crystal & symmetry & functional & atomic volume [Å³/atom] & measured \\
\hline
tetragonal Ga2Al4Sb3As3 & I-42d & r2SCAN+rVV10 & 26 & - \\
monoclinic K7Ba5Cu7O12 & Cm & r2SCAN+U & 20 & - \\
tetragonal KCo2Sb2 & I4/mmm & r²SCAN & 24 & - \\
trigonal SbS2 & P-3m1 & r2SCAN+rVV10 & 23 & - \\
monoclinic SrCa3Al2Ge2O12 & Pm & r2SCAN+rVV10 & 10 & - \\
tetragonal YSnI & P4/nmm & r²SCAN & 31 & - \\
rhombohedral Ti2V3C5 & R-3m & r²SCAN & 9 & - \\
La4Nd2O9 & C2/m & r²SCAN & 17 & - \\
trigonal Ta3NbV6Ge2 & P3m1 & r²SCAN & 15 & - \\
hexagonal Ti6Si2C & P-62m & r²SCAN & 14 & - \\
rhombohedral V6ReFe3 & R-3m & r²SCAN & 13 & - \\
trigonal HgWS2 & P-3m1 & r2SCAN+rVV10 & 20 & - \\
hexagonal BaSn3 & P6_3/mmc & r²SCAN & 32 & volume 30.93 Å³/atom (120 K, diffraction) \\
fluorite-type BaBr2 & - & r²SCAN & 38 & BaBr2 (Pnma): volume 33.90 Å³/atom (diffraction) \\
monoclinic Li5MgAg5Sb4 & Pm & r²SCAN & 20 & - \\
trigonal Y2Sb2B3N3Te6 & P3 & rev-vdW-DF2 & 25 & - \\
hexagonal Ni3Pt & P6_3/mmc & OFR2 & 12 & - \\
hexagonal TlBiSe2 & P6_3/mmc & r2SCAN+rVV10 & 29 & - \\
tetragonal CuZnO2 & P-4m2 & r2SCAN+U & 11 & - \\
Ni6PtO8 & Fm-3m & r2SCAN+U+rVV10 & 10 & - \\
monoclinic Cs3CuSiTe3Se & Cm & r²SCAN & 41 & - \\
NaSn2As2 & R-3m & optB86b-vdW & 26 & volume 25.55 Å³/atom (diffraction) \\
monoclinic MgIrSbS3 & P2_1 & r2SCAN+rVV10 & 19 & - \\
hexagonal CaY3Si8 & P6/mmm & GGA-PBEsol & 19 & - \\
Co5Ni7 & Cmmm & r²SCAN & 11 & - \\
orthorhombic K2PtS2 & Immm & r2SCAN+rVV10 & 24 & volume 23.82 Å³/atom (diffraction) \\
trigonal Sc7B8O3 & P-3m1 & r²SCAN & 10 & - \\
orthorhombic Li2SiAs2 & Fdd2 & r²SCAN & 19 & - \\
Tl2LaAgTe3 & Cmcm & r²SCAN & 39 & - \\
tetragonal ScHfZnGa3Al10 & P4mm & GGA-PBEsol & 16 & - \\
Cs8NaYZr3As8 & P222 & r²SCAN & 39 & - \\
rhombohedral CsBiSc2O6 & R-3 & r²SCAN & 19 & - \\